Task: estimate the PET-MAD-S 1.6+D3(BJ) (machine-learned potential) result for hexagonal ordered Mo0.5W0.5S2 [P-6m2, #187] (remark: without LO-TO splitting).
Answer: maximum zone-center phonon frequency (no LO-TO splitting) 442 1/cm

Task: estimate the GFN1-xTB (tight binding) result for hcp metallic rhodium [P6_3/mmc, #194] (remark: without LO-TO splitting).
Answer: maximum zone-center phonon frequency (no LO-TO splitting) 180 1/cm

Q: What does PET-OMat-S (machine-learned potential) give for CoCu2Sn [P4mm] (remark: without LO-TO splitting)?
A: The maximum zone-center phonon frequency (no LO-TO splitting) is 207 1/cm.

Q: What does PET-OMat-S (machine-learned potential) give for rhombohedral ordered Cd0.5Zn0.5O [R3m, #160] (+3% uniaxial strain along [0001]) (remark: without LO-TO splitting)?
A: The maximum zone-center phonon frequency (no LO-TO splitting) is 504 1/cm.

Q: What does DFT-PBEsol give for cubic scandium(III) nitride (+2.4% biaxial strain in the (001) plane, other dimensions held) (remark: without LO-TO splitting)?
A: The maximum zone-center phonon frequency (no LO-TO splitting) is 311 1/cm.
In experiments on ScN (Fm-3m), the highest zone-centre phonon is 340.7 cm⁻¹ (film, spectroscopic ellipsometry).

Q: What does PET-OMAD-S+D3(BJ) (machine-learned potential) give for rhombohedral MoSTe [R3m, #160] (-1.5% biaxial strain in the (0001) plane) (remark: without LO-TO splitting)?
A: The maximum zone-center phonon frequency (no LO-TO splitting) is 421 1/cm.

Q: What does DFT-PBEsol give for CdMgSeTe [P4/mmm] (remark: without LO-TO splitting)?
A: The maximum zone-center phonon frequency (no LO-TO splitting) is 208 1/cm.

Task: estimate the DFT-PBE result for cubic HfSiO4 (hafnium(IV) silicate) [F-43m, #216] (remark: without LO-TO splitting).
Answer: maximum zone-center phonon frequency (no LO-TO splitting) 1044 1/cm
Measurements on HfSiO4 (I41/amd) find a highest zone-centre phonon of 1022 cm⁻¹ (powder, Raman spectroscopy).